Computed values

| formula | space group | case | expt. | theory | remark | result |
|---|---|---|---|---|---|---|
| Cu2AsBr | P3m1 | +1.5% uniaxial strain along [11-20] | - | PBEsol | - | average strain perpendicular to the loading direction -0.613 % |
| In2NP | Cm | - | - | PBEsol | - | calculated density 5.708 g cm⁻³; average nearest-neighbour interatomic distance 2.274 Å; lattice parameter a 14.07 Å; unit-cell parameter b 3.848 Å; lattice parameter c 6.643 Å; β (conventional cell) 117.3 deg |
| MgCdSSe | P3m1 | (10-10) in-plane biaxial strain of -0.8% | - | GW (G0W0@PBE) | - | calculated min. direct gap 2.337 eV |
| orthorhombic barium titanate | - | (010) in-plane biaxial strain of -1.5% | unstrained BaTiO3 (tetragonal, P4mm): band gap = 3.3 eV | HSEsol | - | calculated electronic band gap 3.70 eV |
| mercury sulfide | P63mc | - | HgS (P3121): band gap = 2.1 eV (red form) | HSEsol | - | calculated min. direct gap 0.363 eV |
| In4PAsSb2 | R3m | - | - | PET-MAD-S 1.6 (machine-learned potential) | - | B0 50 GPa |
| InGa2Al2N5 | R3m | (11-20) in-plane biaxial strain of -2.4% | - | r2SCAN | - | atomic volume 11.4 Å^3/atom |
| PbSi3C4 | P3m1 | - | - | PBEsol | - | B0 180 GPa |
| sodium aluminate | R-3m | - | - | PBE | without LO-TO splitting | highest Γ-point phonon frequency 667 cm-1 |
| CrNbO4 | I-4m2 | - | - | PBEsol | doubtful | density of states within about 0.2 eV of the Fermi energy 0.108 states/eV per atom; degree of spin polarisation around EF 62.64 % |
| BaPbHf2O6 | Pmm2 | - | - | LDA | doubtful | directional harmonic mean hole mass ⟨1/mh*⟩⁻¹ 1.454 m_e |
| zirconium germanate | Cmmm | - | ZrGeO4 (I41/a): bulk modulus = 238 GPa | SevenNet-0 (machine-learned potential) | - | B0 196 GPa |
| rock-salt ZrC | Fm-3m | - | volume = 12.98 Å³/atom (298 K, diffraction) | PET-OMAD-S (machine-learned potential) | - | atomic volume 12.7 Å^3/atom |
| TiMoN2 | P-3m1 | - | - | r2SCAN | - | calculated electronic band gap 0.00 eV |
| Ge3ZrO8 | P-4m2 | - | - | GW (G0W0@PBE) | - | calculated electronic band gap 2.99 eV |
| Ti2Ru2AsP | P-6 | - | - | PBEsol | - | atomic volume 14.1 Å^3/atom |
| BaCaTi2O6 | Amm2 | - | - | HSE06 | - | calculated min. direct gap 3.947 eV |
| NbW3S8 | P-6m2 | -2.4% biaxial strain in the (0001) plane | - | PBE+D3(BJ) | - | strain along the (0001) plane normal 0.712 % |
| titanium dioxide-II | - | - | density = 4350 kg/m³ (α-PbO2 type, orthorhombic, theoretical (X-ray) density), a = 4.531, b = 5.501, c = 4.906 Å (powder, on the paper's own axes) | PBEsol | - | calculated density 4.355 g cm⁻³; average nearest-neighbour interatomic distance 1.868 Å; lattice parameter a 4.539 Å; unit-cell parameter b 5.497 Å; lattice parameter c 4.881 Å; mean distance between the titanium site and the 6 closest atoms 1.967 Å |
| Mg2ZnO3 | P-3m1 | under uniaxial strain of -1.5% in the [0001] direction | - | PBEsol+D3(BJ) | without LO-TO splitting | highest Γ-point phonon frequency 632 cm-1 |
| Cr2CN | R-3m | no spin | - | PBE | - | atomic volume 8.4 Å^3/atom |
| ScInAlN3 | P-3m1 | P-3m1 order with 33% unlike pairs | - | LAK | - | calculated electronic band gap 2.36 eV |
| RuCoNi2Si8 | Cm | [100], [010] shear strain component = +1.8% | - | PET-OMat-S (machine-learned potential) | - | elastic strain energy 0.538 meV atom⁻¹; shearing stress (τ) 0.721 GPa |
| Ti3MoN2 | Imm2 | - | - | r2SCAN | - | lattice parameter a 4.170 Å; unit-cell parameter b 4.175 Å; lattice parameter c 8.593 Å; calculated density 5.940 g cm⁻³; average nearest-neighbour interatomic distance 2.026 Å; shortest N–neighbor distance in the first coordination shell 1.983 Å |